Calculated properties

CaMg2P2 in P-3m1, [0001] axis strained uniaxially by -2.4%; WC; computed smallest direct gap: 2.292 eV
BaSrMgAs2 in Cmc2_1, 0.5 GPa; HSE06 hybrid DFT; computed smallest direct gap: 1.723 eV
ordered Mg2Ta0.5Nb0.5N3 in C2; DFT (PBEsol); computed smallest direct gap: 2.139 eV
MgCd2ZnO4 in R3m; vdW-DF3-opt1; computed smallest direct gap: 0.150 eV
FrNa2AsS4 in I-42m; HSE06 hybrid DFT; computed smallest direct gap: 3.341 eV
chalcostibite CuSbS2 in Pnma, -1% biaxial strain in the (001) plane; GLLB-SC; computed smallest direct gap: 2.041 eV; vs experiment: unstrained CuSbS2 (orthorhombic chalcostibite, Pnma): smallest direct gap = 1.41 eV (powder, UV-VIS-NIR diffuse reflectance)
La4N2O3 in C2/m; vdW-DF-cx; computed smallest direct gap: 1.720 eV
In2Al3As5 in I-4m2, at 1 GPa; CAM-B3LYP; computed smallest direct gap: 4.204 eV
antifluorite lithium telluride, -1.5% biaxial strain in (001), no Poisson relaxation; rev-vdW-DF2; computed smallest direct gap: 2.955 eV
GaB4As3PSb in P1, -2.4% uniaxial strain along [100]; B1WC; computed smallest direct gap: 2.696 eV
Pb2O3 in P21/c; r2SCAN50; computed smallest direct gap: 4.718 eV
CdGa4P4Se in R3m, sheared by +5.4% between the [1-100] and [11-20] axes; HSE06 hybrid DFT; computed smallest direct gap: 1.872 eV; energy relative to the unstrained cell: 9.871 meV/atom; shear stress: 2.686 GPa
MgSbO2F in P21/m, -1% uniaxial strain along [001]; r2SCANh; computed smallest direct gap: 4.921 eV
zinc silicate in I-42m, [001] axis strained uniaxially by +1%; PBE0; computed smallest direct gap: 5.870 eV; vs experiment: unstrained Zn2SiO4 (willemite, R-3): band gap = 5.4 eV
ordered Na0.5Li1.5BF5 in C2/m, biaxially strained by -0.5% in the (001) plane; HSE06 hybrid DFT; computed smallest direct gap: 9.684 eV; energy relative to the unstrained cell: 0.143 meV/atom; mean in-plane stress, positive in tension: -0.405 GPa
Hf2PtNiGe2 in R3m; r2SCAN meta-GGA; computed smallest direct gap: 1.466 eV
Ba2HFI2 in P-4m2; DD-r2SCANH; computed smallest direct gap: 5.609 eV
ordered In0.25Al0.75P0.75As0.25 in P3m1; HISS; computed smallest direct gap: 2.762 eV
ordered In0.2Ga0.4Al0.4As in I-4m2; HSE06 hybrid DFT; computed smallest direct gap: 1.418 eV
ordered Mg0.75Hg0.25Se in P-43m, biaxially strained by +2.4% in the (111) plane; PBEsol+D3; computed smallest direct gap: 1.114 eV
ordered In0.8Al0.2P in R3m; BEEF-vdW; computed smallest direct gap: 0.803 eV; vs experiment: In0.8Al0.2P (P63mc): band gap = 1.8 eV (nanostructure, 300 K, broad cathodoluminescence peak assigned to the shell)
rutile germanium dioxide in P4_2/mnm, sheared by +1.8% between the [001] and [100] axes; DSH (remark: doubtful: the cell may not be fully relaxed); computed smallest direct gap: 5.122 eV; vs experiment: unstrained GeO2 (rutile, P42/mnm): band gap = 4.68 eV (10 K, optical absorption)
RbZnAs in P4/nmm; HSE06 hybrid DFT; computed smallest direct gap: 0.674 eV
wurtzite-derived Mg2SbN3, -2.4% axial strain along [001] at fixed cross-section; HSE06 hybrid DFT; computed smallest direct gap: 2.752 eV
vacancy-ordered double perovskite rubidium hexachlorostannate; HSE06 hybrid DFT; computed smallest direct gap: 3.913 eV; vs experiment: optical gap = 4.42 eV (powder, diffuse reflectance)
zinc-blende CdS in F-43m, +1.5% uniaxial strain along [111], other dimensions held; QSGW; computed smallest direct gap: 2.579 eV; vs experiment: unstrained CdS (zincblende, F-43m): band gap = 2.4 eV (300 K, direct)
Li2PtO2 in Immm; B3PW91; computed smallest direct gap: 4.077 eV
TiSi2C3 in P3m1, 10 GPa; evGW0@r2SCAN; computed smallest direct gap: 1.979 eV
InGaAs2 in Cm, -0.75% biaxial strain in the (001) plane; HISS; computed smallest direct gap: 1.139 eV; energy relative to the unstrained cell: 1.157 meV/atom; mean in-plane stress, positive in tension: -0.998 GPa; vs experiment: unstrained Ga0.5In0.5As (alloy, F-43m): band gap = 0.75 eV
CsK2Cu3As2 in R-3m, 8 GPa; B3LYP; computed smallest direct gap: 2.087 eV
ScNiAs in F-43m, -1.5% biaxial strain in the (001) plane, other dimensions held; HSE06 hybrid DFT; computed smallest direct gap: 1.681 eV
LiBSiS4 in I-4; DD-RSH-CAM; computed smallest direct gap: 4.597 eV